Computed values

Formula  Space group  System  Theory  Remark  Result  expt.
HfTiO4  Pmn21  at 5 GPa  GGA-PBE  -  directionally averaged hole effective mass (harmonic mean) 2.025 m₀  -
SrTiO3  Imma  -0.8% biaxial strain in the (001) plane  GGA-PBE  without LO-TO splitting  highest-frequency Γ mode without LO–TO splitting 800 cm⁻¹  unstrained SrTiO3 (cubic perovskite, Pm-3m): highest zone-centre phonon = 546.1 cm⁻¹ (single crystal, 300 K, FTIR reflectivity)
β-Ge3N4  P6_3/m  relaxed from P63  PBE+D3(BJ)  -  calculated E_g (direct) 1.970 eV  -
AuCd-type MoIr  -  [010] axis strained uniaxially by -1%  r²SCAN  -  density of states N(E) averaged over approximately E_F ± 0.2 eV 0.662 states/eV per atom; mean Fermi speed 5.900 10⁵ m/s; strain energy 2.732 meV atom⁻¹; stress along the uniaxial loading direction (positive for tension) -6.129 GPa  -
Pb4SnSe5  I4/mmm  -1.6% uniaxial strain along [001]  PET-OMAD-S (machine-learned potential)  -  strain energy 2.991 meV atom⁻¹; stress along the uniaxial loading direction (positive for tension) -2.199 GPa  -
WMoGe2Si2  C2/m  -0.75% biaxial strain in the (010) plane  GGA-PBE  -  density of states N(E) averaged over approximately E_F ± 0.2 eV 0.128 states/eV per atom  -
β-tin Ge  I41/amd  -  GGA-PBE  -  density of states N(E) averaged over approximately E_F ± 0.2 eV 0.409 states/eV per atom; mean Fermi speed 13.21 10⁵ m/s  -
SiSeH2  P4/mmm  -  GGA-PBE  -  calculated E_g 0.00 eV  -